Calculations on C10H2CuF12O4 [P-1] (3 GPa) with r2SCAN+D3(BJ)-ATM yield a volume of 9.9 Å³ per atom. Measurements on C10H2CuF12O4 (P-1) at ambient pressure find a volume of 12.02 Å³/atom (100 K, diffraction).
With DFT-PBEsol, we obtain for Nb3B4 [Immm] (+3.6% uniaxial strain along [100]) a volume of 10.5 Å³ per atom. Measurements on unstrained Nb3B4 (Immm) find a volume of 10.97 Å³/atom (diffraction).
With DFT-PBEsol, we obtain for Pb6S5Se [C2/m] (+1.6% [100] uniaxial strain) a volume of 26.3 Å³ per atom.
With DFT-PBEsol, we obtain for Cu4La3Pd4 [Immm] a volume of 18.8 Å³ per atom.
Calculations on C4H10F4GeS2 [P21/c] (3 GPa) with SevenNet-0+D3(BJ) (machine-learned potential) yield a volume of 8.6 Å³ per atom. In the lab, C4H10F4GeS2 (P21/c) at ambient pressure shows a volume of 10.28 Å³/atom (120 K, diffraction).
With DFT-PBEsol, we obtain for Hf3N8Si3 [R3] ((0001) in-plane biaxial strain of +3%) a volume of 12.1 Å³ per atom.
With SG4, we obtain for BiS3SbSe2Sn2 [Cm] a volume of 26.0 Å³ per atom.
Calculations on ClHLi2 [R-3m] ((0001) in-plane biaxial strain of +2%) with PET-OMat-S (machine-learned potential) yield a volume of 13.6 Å³ per atom.